Calculated properties

Q: What does PBE give for a (010) slab of GeSiW (about 8 Å thick ({001} on the underlying tetragonal axes), with Pd for the outermost Ge)?
A: The work function is 4.4 eV.

Q: What does PBEsol give for a (10-10) slab of Al2CNTi4 in #164 (13.0 Å film)?
A: The D(E) averaged from about 0.2 eV below to about 0.2 eV above EF is 0.642 states/eV per atom.

Q: What does PET-OMat-S (machine-learned potential) give for Ni2Pd3PtSi3 in #38 (remark: without LO-TO splitting)?
A: The highest Γ-point phonon frequency is 383 cm^-1.

Task: estimate the PBEsol result for a neutral native Pb interstitial in Fe2O6PbTi in #146 (40-atom cell).
Answer: largest displacement magnitude among host-lattice atoms 2.032 Å

Q: What does PBEsol give for TiInO3 in R3c?
A: The D(E) averaged from about 0.4 eV below to about 0.4 eV above EF is 0.413 states/eV per atom.

Q: What does PBEsol give for HfMoAs2 in Imm2?
A: The unit-cell parameter a is 3.342 Å, the cell length b is 3.532 Å, the unit-cell parameter c is 11.74 Å, the crystallographic density Dx is 10.17 g/cm3, the average distance from each atom to its closest neighbor is 2.574 Å and the closest atom–atom distance is 2.522 Å.

When GaN (P63mc) is measured, the volume is 11.52 Å³/atom (diffraction).
Task: estimate the r2SCAN+D4 result for zinc blende GaN in #216.
Answer: volume 11 Å³ per atom

Q: What does RPBE give for the (001) surface of ZnP2O6 in C2/c (9.5 Å film)?
A: The valence band maximum below the vacuum level is 7.1 eV.

Q: What does PBEsol give for O6SbSn2Tl in #38?
A: The volume is 14 Å³ per atom.

Task: estimate the PBEsol result for a (010) slab of C6HfSi3Ti2 in #8 (14.5 Å film).
Answer: theoretical VBM–CBM gap 0.5 eV

Q: What does MACE-MPA-0+D3(BJ) (machine-learned potential) give for In4Se3S in Cm?
A: The volume is 29 Å³ per atom.

Q: What does PBE+D3(BJ) give for an isolated sheet of BrPZn2 in #160 (2 layers) (remark: doubtful)?
A: The valence band maximum below the vacuum level is 4.1 eV.

Task: estimate the LDA result for Cr3Mo3Si2 in R32.
Answer: D(E) averaged from about 0.4 eV below to about 0.4 eV above EF 0.653 states/eV per atom

Task: estimate the PBEsol result for BCoFe in #69.
Answer: unit-cell parameter a 4.132 Å, cell length b 6.942 Å, unit-cell parameter c 7.124 Å, crystallographic density Dx 8.164 g/cm3, average distance from each atom to its closest neighbor 2.105 Å and average bond length from Fe to its 15 closest atoms 2.445 Å

Task: estimate the PBEsol0 result for ordered Ga0.5Al0.5N in #156.
Answer: theoretical VBM–CBM gap 4.9 eV

Q: What does r2SCAN+D3(BJ)-ATM give for a neutral O vacancy defect in AlInO3 in #161 (40-atom cell, from the pure elements)?
A: The formation enthalpy is 5.4 eV.

Experiment gives PbS (Fm-3m) an electron affinity of 4.6 eV (300 K).
Task: estimate the PBE result for a (001) slab of galena (PbS) in #225 (11.8 Å film).
Answer: EA 3.2 eV

Q: What does PBE+D3(BJ) give for an isolated sheet of InSbTe3 in #160 (3 layers)?
A: The cleaving energy is 0.5 J/m2.

Task: estimate the revPBE result for HfMoN2 in P-6m2.
Answer: D(E) averaged from about 0.4 eV below to about 0.4 eV above EF 0.277 states/eV per atom

Task: estimate the vdW-DF-cx result for an isolated sheet of BiSbTe3 in #12 (1 layer) (remark: doubtful: it includes the strain energy of another functional's geometry).
Answer: enthalpy of formation -0.1 eV/atom

Task: estimate the PBEsol result for a (001) slab of AuCuSn in #139 (19.2 Å film).
Answer: average distance from each atom to its closest neighbor 2.705 Å, distance between the top and bottom atomic planes of the slab 16.96 Å and closest atom–atom distance 2.656 Å

Task: estimate the PBE result for a (100) slab of AsIn3PSb in #44 (6.6 Å film).
Answer: EA 4.4 eV

Q: What does PBEsol give for ScSi2V in #26?
A: The volume is 15 Å³ per atom.

Q: What does rev-vdW-DF2 give for a (001) slab of ordered TiGe0.5Si1.5 in #13 (6.4 Å film) (remark: doubtful: it includes the strain energy of another functional's geometry)?
A: The γ_surf is 2.0 J/m2.

Task: estimate the PBEsol result for the (11-20) surface of AgBiPI in R3m (4.1 Å film).
Answer: valence band maximum below the vacuum level 4.6 eV

Measurements on bulk AlSb (F-43m) find a band gap of 1.63 eV (300 K).
Task: estimate the PBE result for a (110) slab of zinc blende AlSb (4.4 Å film).
Answer: theoretical VBM–CBM gap 1.4 eV

Task: estimate the MACE-MPA-0 (machine-learned potential) result for In3O6Sc in #146.
Answer: bulk modulus 156 GPa

Task: estimate the LDA result for a (111) film of Cs2GeCl6 (about 11 Å thick).
Answer: EA 4.6 eV

Q: What does PBEsol give for an isolated sheet of AlB3P4?
A: The in-plane ⟨Y2D⟩ is 99.71 N/m.

Task: estimate the LDA result for neutral Sb on the Sn site in rock salt SbSn in #225 (32-atom cell, Sb-rich) (remark: doubtful: it includes the strain energy of another functional's geometry).
Answer: formation enthalpy 0.1 eV

Q: What does r2SCAN give for an isolated sheet of IY?
A: The D(E) averaged from about 0.4 eV below to about 0.4 eV above EF is 1.105 states/eV per atom.

Q: What does PET-OMat-S (machine-learned potential) give for a neutral Nb vacancy in TiNbCN in P4/mmm (32-atom cell, from the pure elements)?
A: The formation enthalpy is 3.8 eV.